BaCaTi2O6 (P4/mmm), +5.4% shear strain between [110] and [001] / PBE / calculated electronic band gap 1.8 eV
zinc blende ZnTe / HSE06@PBE / calculated electronic band gap 2.2 eV [observed: band gap 2.39 eV (2 K)]
Hf3MoS8 (P-3m1) / HSE06 / calculated electronic band gap 0.0 eV
Mo4IrPt2Ag (Pmm2), +1.5% biaxial strain in the (001) plane, other dimensions held / PBE / calculated electronic band gap 0.0 eV